{"compound": "C54 TiSi2", "space_group": "Fddd", "system": "+2% biaxial strain in the (001) plane, other dimensions held", "method": "BLYP", "electronic DOS in a window of about ±0.2 eV centered on the Fermi energy [states/eV per atom]": 0.385, "E_strained − E_unstrained [meV per atom]": 9.123, "average in-plane normal stress (+ tensile, − compressive) [GPa]": 4.496}
{"compound": "CsRbLi4Cl6 (cesium rubidium lithium chloride)", "space_group": "#12", "system": "(001) biaxial strain, ε = +1%", "method": "DFT (PBE)", "directionally averaged hole effective mass (harmonic mean) [m₀]": 1.299, "E_strained − E_unstrained [meV per atom]": 0.544, "average in-plane normal stress (+ tensile, − compressive) [GPa]": 0.442}
{"compound": "Hg2CdTe3", "space_group": "P3m1", "method": "DFT (PBEsol)", "average volume per atom [Å³ per atom]": 34.5}
{"compound": "Ge1 Mg1 O6 Sc2", "space_group": "#14", "system": "under an applied pressure of 15 GPa", "method": "DFT (PBEsol)", "average volume per atom [Å³ per atom]": 9.3}
{"compound": "LaNbSe4", "space_group": "P-4m2", "system": "on the lattice of YNbSe4", "method": "DFT (PBEsol)", "⟨dNN⟩ [angstrom]": 2.718, "mean bond length between the La site and its 4 nearest neighbours [angstrom]": 2.840}
{"compound": "Ni3 O6 S1", "space_group": "#146", "method": "PET-OMat-S (machine-learned potential)", "softest optical mode frequency at q = 0 (negative if unstable) [cm⁻¹]": 153.9}
{"compound": "ordered Hf0.75Zr0.25O2", "space_group": "#111", "method": "WC", "electron band mass [m₀]": 0.85}
{"compound": "intermetallic LiCu6Cd", "space_group": "#123", "method": "PET-OMat-S (machine-learned potential)", "ΔEf [eV atom⁻¹]": 0.02}
{"compound": "Mg5S3SeTe", "space_group": "Imm2", "method": "r2SCAN meta-GGA", "average volume per atom [Å³ per atom]": 25.2}
{"compound": "SrBaTi2O6 (strontium barium titanium oxide)", "space_group": "#25", "system": "using the SrBaZr2O6 cell parameters", "method": "SCAN", "calculated energy band gap [eV]": 2.08, "observed": "Ba0.5Sr0.5TiO3 (alloy, Pm-3m): optical gap 3.05 eV (film, spin-coated at 5500 rpm on Si(100), annealed 850 C, reflectance Tauc plot)"}
{"compound": "Ge1 N8 Si3 Sn2", "space_group": "#6", "method": "r2SCAN meta-GGA", "electron band mass [m₀]": 0.34}
{"compound": "Ag3Cu3Sn2", "space_group": "Pm", "method": "PET-OMAD-S (machine-learned potential)", "ΔEf [eV atom⁻¹]": 0.02}
{"compound": "ε-Ti2N", "space_group": "P42/mnm", "system": "-1% biaxial strain in the (001) plane", "method": "SCAN", "electronic DOS in a window of about ±0.2 eV centered on the Fermi energy [states/eV per atom]": 0.457}
{"compound": "PdPt2Co3O6 (palladium platinum cobalt oxide)", "space_group": "#12", "system": "(001) biaxial strain, ε = +1.2%", "method": "DFT (PBEsol)", "distance from platinum to the furthest atom in its first coordination sphere [angstrom]": 1.980, "strain along the (001) plane normal [%]": -0.631}
{"compound": "As1 Ga2 In1 P2", "space_group": "#8", "method": "r2SCAN meta-GGA", "average volume per atom [Å³ per atom]": 22.8}
{"compound": "Re2Ag", "space_group": "Fmmm", "method": "DFT (PBEsol)", "mass per unit volume [g cm⁻³]": 17.16, "⟨dNN⟩ [angstrom]": 2.612, "unit-cell parameter a [angstrom]": 2.870, "cell parameter along the b axis [angstrom]": 4.526, "cell length c [angstrom]": 14.32, "mean bond length between the Re site and its 14 nearest neighbours [angstrom]": 2.884}
{"compound": "AuCuMn2Sb2 (gold copper manganese antimonide)", "space_group": "#8", "system": "-0.5% uniaxial strain parallel to [001]", "method": "DFT (PBE)", "average volume per atom [Å³ per atom]": 20.5}
{"compound": "Al1 H1 Pb1 Si1", "space_group": "#156", "system": "using the BaAlSiH cell parameters", "method": "optB88-vdW", "N(EF) [states/eV per atom]": 0.151, "average vF [10⁵ m/s]": 4.870}
{"compound": "ordered Mg0.5Zn0.5Te", "space_group": "#156", "method": "DFT (PBEsol)", "remark": "without LO-TO splitting", "highest-frequency Γ mode without LO–TO splitting [cm⁻¹]": 290}
{"compound": "Pb2TiRuO6 (lead titanium ruthenium oxide)", "space_group": "#123", "method": "DFT (PBE)", "remark": "doubtful", "electron spin polarization in an energy window around EF [%]": 14.59, "largest local spin magnetic moment μ_spin [μB]": 0.281}
{"compound": "intermetallic Mn3Fe3Sn2", "space_group": "#187", "method": "revTPSS", "total magnetic moment per atom [μB per atom]": 1.43}
{"compound": "BaCaHf2O6 (barium calcium hafnium oxide)", "space_group": "#123", "method": "MACE-MPA-0 (machine-learned potential)", "ΔEf [eV atom⁻¹]": -3.47}
{"compound": "ScYAl2O6 (scandium yttrium aluminum oxide)", "space_group": "#164", "system": "under an applied pressure of 2.5 GPa", "method": "HSE06 hybrid DFT", "calculated min. direct gap [eV]": 5.887}
{"compound": "O8 Si1 Zr3", "space_group": "#215", "method": "r2SCAN meta-GGA", "average volume per atom [Å³ per atom]": 10.6}
{"compound": "Ge1 Mo1 Si5 W2", "space_group": "#8", "system": "(001) biaxial strain, ε = +1.5%", "method": "DFT (PBE)", "remark": "doubtful", "electronic DOS in a window of about ±0.2 eV centered on the Fermi energy [states/eV per atom]": 0.112}
{"compound": "rock-salt vanadium nitride", "method": "DFT (PBEsol)", "remark": "doubtful", "elastic stiffness constant C11 [GPa]": 693.1, "observed": "VN (Fm-3m): C11 533 GPa (film, line-focus acoustic microscopy)"}
{"compound": "Ba2 Bi1 S6 Sb1", "space_group": "#12", "system": "+4.5% uniaxial strain parallel to [100]", "method": "WC", "remark": "doubtful", "electronic DOS in a window of about ±0.2 eV centered on the Fermi energy [states/eV per atom]": 0.223}
{"compound": "LaScAl2O6 (lanthanum scandium aluminum oxide)", "space_group": "#155", "method": "LAK", "remark": "doubtful: it includes the strain energy of another functional's geometry", "ΔEf [eV atom⁻¹]": -3.52}
{"compound": "B12 C2 Ge1", "space_group": "#8", "system": "-2.4% uniaxial strain parallel to [001]", "method": "GLLB-SC", "calculated energy band gap [eV]": 3.80}
{"compound": "intermetallic IrMn", "space_group": "#123", "system": "+3% uniaxial strain parallel to [110]", "method": "DFT-LDA", "remark": "doubtful", "largest local spin magnetic moment μ_spin [μB]": 0.822, "E_strained − E_unstrained [meV per atom]": 13.36}
{"compound": "As1 In2 N1", "space_group": "#115", "system": "using the In2NP cell parameters", "method": "DFT (PBEsol)", "elastic stiffness constant C44 [GPa]": 24.75, "VRH Poisson's ratio": 0.402, "polycrystalline longitudinal sound velocity [km s⁻¹]": 4.538, "shear sound speed (polycrystalline) [km s⁻¹]": 1.840, "Debye temperature from elastic constants [K]": 228.5}
{"compound": "rock-salt LaS", "space_group": "Fm-3m", "method": "DFT (PBE)", "bulk modulus K [GPa]": 83, "observed": "bulk modulus 89 GPa (powder, synchrotron X-ray diffraction in a diamond anvil cell)"}